Calculations on tetragonal Ra2Ba2O(O2)3 (P4/nmm) with HSE yield a calculated least direct gap of 3.18 eV, a calculated band gap with spin-orbit coupling of 2.95 eV, a density of 6.74 g/cm³ and an energy above competing phases of 22 meV/atom. Calculations on monoclinic CuNb3O8 (P21/c) with HSE yield a calculated least direct gap of 1.86 eV. In experiments on it, the smallest direct gap is 1.45 eV (powder, optical absorption edge). With HSE, we obtain for monoclinic indium germanate a calculated least direct gap of 3.86 eV and a calculated band gap with spin-orbit coupling of 3.86 eV. Experiment gives In2Ge2O7 (C2/m) a band gap of 4.43 eV. With HSE, we obtain for Na2Mo3O10 (C2/c) a calculated least direct gap of 4.67 eV. Calculations on monoclinic AlSCl7 (trichlorosulfonium tetrachloroaluminate) (Pc) with HSE yield a calculated least direct gap of 4.06 eV. Calculations on α-GaPO4 (P3121) with HSE yield a calculated least direct gap of 6.77 eV, a density of 3.42 g/cm³ and an energy above competing phases of 7 meV/atom. Measurements on it find a band gap of 7.1 eV and a density of 3.57 g/cm³ (α-quartz homeotype, single crystal, 298 K). With HSE, we obtain for orthorhombic BaSiSe2S (Pnma) a calculated least direct gap of 2.83 eV and a calculated band gap with spin-orbit coupling of 2.80 eV. Calculations on GeSi2O6 (C2/c) with HSE yield a calculated least direct gap of 6.84 eV. With HSE, we obtain for Sr3Ca3CuNi4O15 (C2) a calculated least direct gap of 2.01 eV. Calculations on hexagonal Li3Ba4CuAs4 (P63/mmc) with HSE yield a calculated least direct gap of 1.06 eV and a calculated band gap with spin-orbit coupling of 0.98 eV. Calculations on monoclinic Zr2O3I2 (C2/m) with HSE yield a calculated least direct gap of 2.53 eV and a calculated band gap with spin-orbit coupling of 2.13 eV. Calculations on orthorhombic Ag2SiO3 (silver metasilicate) (Cmc21) with HSE06+D3 yield a calculated least direct gap of 2.12 eV, a calculated band gap with spin-orbit coupling of 1.75 eV, a density of 6.09 g/cm³ and an energy above competing phases of 44 meV/atom. Measurements on Ag2SiO3 (orthorhombic, P212121) find a density of 6070 kg/m³.